Simulation summary

HSE06 gives a neutral Al-on-Ga antisite (site 4 of 4) in Ga4Al4N7P (Pm) (32-atom cell) a calculated max. energy gap near EF of 0.813 eV and a calculated ε(lowest unoccupied) − ε(highest occupied) of 0.813 eV.

HISS predicts that the (112̄0) surface plane of potassium lead phosphide (KPbP) (P6₃mc) (6.2 Å thick film) has an E_vac − E_VBM of 3.88 eV.

PBEsol predicts that the (101̄0) surface plane of yttrium rhodium silicide (Y₂Rh₃Si) (P6₃/mmc) (4.7 Å thick film) has an electron work function of 3.35 eV.

PBEsol predicts that the (112̄0) surface plane of HfLaO₆Sb (P312) (8.1 Å thick film) has a surface energy γ of 1.31 J/m2.

r²SCAN predicts that the (010) surface plane of Al₂GaHf₃PdRh₂ (Amm2) (6.2 Å thick film) has a surface energy γ of 2.35 J/m2.

PBEsol predicts that Br replacing Cl (BrCl) (1-fold site) in diaboleite (Cl₂CuH₄O₄Pb₂) (1-in-4 replacement) has a substitution energy E_sub of 0.29 eV.

mBEEF gives Cl replacing N (ClN) (3-fold site) in barium hafnium nitride (BaHf₃N₄) (P6₃/mmc) (1-in-24 replacement) an electronic density of states near the Fermi level (within about 0.4 eV) of 0.270 states/eV per atom.

TPSS predicts that C₃N₃Nb₂W₄ (P3m1) has an electronic density of states near the Fermi level (within about 0.4 eV) of 0.272 states/eV per atom.

Experimentally, Bi2Se3 (Pnma) has a = 11.83, b = 4.09, c = 11.62 Å (diffraction, on the paper's own axes). Experimentally, Bi2Se3 (R-3m) has a density of 7500 kg/m³. HSE06 gives orthorhombic Bi₂Se₃ a unit-cell edge length a of 12.54 Å, a lattice parameter b of 4.114 Å, a unit-cell parameter c of 11.60 Å, a ρ_calc of 7.268 g/cm3, a nearest-neighbor distance averaged over all atoms of 2.744 Å and an average distance from Bi to its 7 nearest neighbors of 3.134 Å.

r2SCAN+rVV10 gives the (010) surface plane of intermetallic Nb₅Cr (Cmmm) (13.4 Å thick film) an electronic density of states near the Fermi level (within about 0.2 eV) of 1.143 states/eV per atom.

rMS-RPBEl predicts that Co₄Fe₄Mn₂PdPt (C2/m) (remark: doubtful: it includes the strain energy of another functional's geometry) has a formation energy per atom of -0.20 eV/atom.

SevenNet-0 (machine-learned potential) predicts that the (010) surface of AgZnInSe3 (Cm) (8.3 Å film) has a surface energy γ of 0.23 J/m2.

BLYP predicts that the (010) surface plane of lanthanum cobalt nitride (LaCoN₃) (C2/m) (6.0 Å thick film) has an electron work function of 2.30 eV.

PBEsol+DMFT gives Li substituting for Cu (site 1 of 2) in Ba2YCu4O8 (Cmmm) (12.5% Li) a maximum dynamically screened moment of a d shell in the paramagnetic state of 0.675 μB and an instantaneous d-shell moment (maximum over sites) of 0.983 μB.

HSE06 predicts that As replacing Cu (AsCu) in chalcopyrite BCuS₂ (1-in-10 replacement) has a substitution energy E_sub of 4.15 eV.

LDA predicts that the (100) surface plane of nickel selenide (NiSe) (P4₂/mnm) (9.6 Å thick film) has an electron work function of 5.51 eV.

MS-B86bl gives Fe substituting for Ni (site 2 of 2) in Sc4CoNi3 (P4/mmm) (1 in 12) (remark: doubtful) a total spin moment ms of the cell of 3.47 μB.

rVV10 predicts that a neutral missing Se atom (VSe) (site 2 of 4) in Pt₃S₄Se₄Sn (P3m1) (36-atom supercell, elemental reference states) has a formation enthalpy of 1.68 eV.

PBEsol gives cesium titanium telluride (CsTiTe₂) (C2/c) (remark: doubtful: the gap is so narrow that the bands may be inverted) an electron effective mass of 1.62 m0.

BEEF-vdW gives a freestanding sheet of Hf₂S₄Te₂V (C2/m) (2L) (remark: doubtful) an electronic density of states near the Fermi level (within about 0.2 eV) of 0.510 states/eV per atom.

SG4 predicts that the (100) surface of Ta5Pt (C2/m) (4.8 Å film) has an electron work function of 3.59 eV.

rev-vdW-DF2 predicts that ordered CdS₀.₇₅Se₀.₂₅ (R3m) has a calculated max. energy gap near EF of 0.559 eV and a calculated ε(lowest unoccupied) − ε(highest occupied) of 0.559 eV.

PET-MAD-S 1.6 (machine-learned potential) predicts that the (001) surface of Ti3B3N (Cmcm) (7.5 Å film) has a surface energy γ of 3.52 J/m2.

HSE06 gives cesium magnesium thallium telluride (CsMgTlTe₂) (C2/m) a calculated minimum vertical band gap of 2.381 eV.

TPSSh gives AlAs₂In₂P (Pm) a calculated band-gap energy of 1.16 eV.

r2SCAN+SOC gives Ag replacing Mg (AgMg) in intermetallic Ca₄MgAu (F4̄3m) (1-in-4 replacement) a substitution energy E_sub of -0.15 eV.

sX-LDA predicts that the (100) surface plane of ordered AlP₀.₅As₀.₅ (Pca2₁) (10.2 Å thick film) has an electron affinity χ of 4.33 eV.

HSE06+D3 predicts that ordered Ta₀.₅Nb₀.₅I₃Br (C2) has an average distance from Ta to its 7 nearest neighbors of 2.766 Å and an average distance from Nb to its 7 nearest neighbors of 2.780 Å.

r²SCAN predicts that Cd replacing Na (CdNa) in cesium sodium tantalum sulfide (CsNa₂TaS₄) (I4̄2m) (1-in-8 replacement) has a total spin moment ms of the cell of 1 μB and a highest spin moment of any atom of 0.189 μB.

HSE06 predicts that S substituting for Te in La2PTe (R-3m) (1 in 7) has an electronic density of states near the Fermi level (within about 0.4 eV) of 0.338 states/eV per atom.

r²SCAN gives the (100) surface plane of intermetallic TiPt₈ (I4/mmm) (16.6 Å thick film) a nearest-neighbor distance averaged over all atoms of 2.703 Å, a separation of the film's two opposite outermost atomic planes of 15.16 Å and a minimum nearest-neighbour distance of 2.665 Å.

HISS gives a neutral Cu vacancy (next to 4 Cu, 4 Mg and 4 Pd) in Mg2Pd3Cu3 (Pmmm) (32-atom cell) an electronic density of states near the Fermi level (within about 0.4 eV) of 0.186 states/eV per atom.